Computed values

[HSE06+BSE] SrBi2SnO6 in R3, at 4 GPa: binding energy of the lowest direct exciton = 0.488 eV, energy of the lowest bright exciton = 3.627 eV, refractive index at 589 nm with excitons = 2.531
[GGA-PBEsol] Ba2SSe in #123: lowest optical phonon at the zone centre (negative if imaginary) = 56.35 cm⁻¹, mean electronic relative permittivity = 5.244, mean lattice thermal conductivity at 300 K = 4.461 W/(m K), lattice thermal conductivity across the c axis at 300 K = 4.489 W/(m K), lattice thermal conductivity along the c axis at 300 K = 4.405 W/(m K), mean lattice thermal conductivity at 300 K with a single isotope of each element = 4.493 W/(m K)
[r²SCAN] Cs5AgCl4 in I4/mmm, on the lattice of Cs5AgBr4 (remark: without LO-TO splitting): highest zone-center phonon = 122 cm⁻¹
[SevenNet-l3i5 (machine-learned potential)] TaPt4 in I4/m: bulk modulus = 258 GPa
[r2SCAN+rVV10] palladium in #166: resistivity times mean free path, ρλ (in the basal plane) = 3.965 10⁻¹⁶ Ω m², resistivity times mean free path, ρλ (along c) = 7.891 10⁻¹⁶ Ω m², energy relative to the fcc structure = 21.82 meV/atom
[LDA] MgPt2Ti in #123: formation energy = -0.9 eV per atom
[PET-OMAD-S (machine-learned potential)] GeHfLiRh in #216: shear modulus (Hill average) = 56.06 GPa, Young's modulus (Hill average) = 148.9 GPa, elastic constant C11 = 182.0 GPa, elastic constant C12 = 125.0 GPa, elastic constant C44 = 87.94 GPa, Poisson's ratio (Hill average) = 0.328
[BLYP] HfO8Si2Sn in #10: calculated band gap = 1.9 eV
[HISS+SOC] BPt2 in #194: volume = 13 Å³ per atom
[LDA] CCa2CdIr in #123, using the Ca2IrAgC cell parameters: density of states within about 0.2 eV of the Fermi level = 0.440 states/eV per atom
[HSE] Cd2SeTe in #122, at p = 2 GPa: change in volume = -4.008 %
[r²SCAN] Cd4HgSeTe4 in #160, +0.75% equibiaxial strain in (0001): lowest optical phonon at the zone centre (negative if imaginary) = 18.03 cm⁻¹
[r²SCAN] Nb4Ta3 in #139, +0.75% equibiaxial strain in (110): strain normal to the (110) plane = -1.055 %
[PBE0] KTlAu4Nb2S8 in Pm: calculated band gap = 2.9 eV
[r2SCAN+rVV10] C3GeNb3Sn in #25, +0.5% equibiaxial strain in (001): longest distance from C to its first shell of neighbours = 2.176 Å, strain normal to the (001) plane = -0.630 %
[SevenNet-l3i5 (machine-learned potential)] Ca3Al3Si2NbO14 in P321: shear modulus (Hill average) = 41.90 GPa, Young's modulus (Hill average) = 110.3 GPa, elastic constant C11 = 143.5 GPa, elastic constant C12 = 65.54 GPa, elastic constant C13 = 72.30 GPa, elastic constant C33 = 211.3 GPa
[HSE] YZnP in P-6m2: bulk modulus = 92 GPa
[BEEF-vdW] MgNiCuSn in F-43m: volume = 16 Å³ per atom
[RS-DDH] silver tetracyanoborate in #215, uniaxially strained by +0.75% along [111]: calculated band gap = 8.1 eV
[HSE] Pd2SrZr in #123: volume = 22 Å³ per atom
[HSE] spinel Fe2O4Pb (remark: not the ground state; doubtful): calculated band gap = 1.1 eV
[sX-LDA] B2CSe in #122: volume = 9 Å³ per atom
[rVV10] Hf2PtSSe3Te2 in #8: volume = 26 Å³ per atom
[GGA-PBEsol] Mg3Zn3S5Se in P3m1: formation energy = -1.1 eV per atom
[r²SCAN] MoNi in P4/mmm: density = 9.933 g/cm³, mean distance to the nearest neighbour = 2.616 Å, lattice constant a = 2.616 Å, lattice constant c = 3.779 Å, mean distance from the Ni site to its 12 nearest neighbours = 2.635 Å
[HSE] As2Ge2HfZr in #99 (remark: without LO-TO splitting): highest zone-center phonon = 235 cm⁻¹
[HSE03] Al7Pd5 in #107: calculated band gap = 0.0 eV
[r²SCAN] epsilon-bismuth trioxide, +3% equibiaxial strain in (100): lattice constant a = 4.941 Å, lattice constant b = 13.07 Å, lattice constant c = 5.771 Å, density = 8.305 g/cm³, mean distance to the nearest neighbour = 2.114 Å, shortest distance from Bi to its first shell of neighbours = 2.097 Å; vs experiment: Bi2O3 (Pccn): a = 4.955, b = 12.73, c = 5.585 Å (293 K, diffraction, on the paper's own axes); unstrained Bi2O3 (α, P21/c): density 9.39 g/cm³
[HSE06+BSE] Al2K2S3Se in #1: refractive index at 589 nm with excitons = 2.046
[MS-PBEl] CCu2Ni6 in #225: formation energy = 0.1 eV per atom
[GW (G0W0@PBE)] CdGa4P4Se in R3m, +0.5% uniaxial strain along [0001]: calculated band gap = 2.0 eV
[SevenNet-0 (machine-learned potential)] Rb2ThPbSeS3 in Pm: volume = 32 Å³ per atom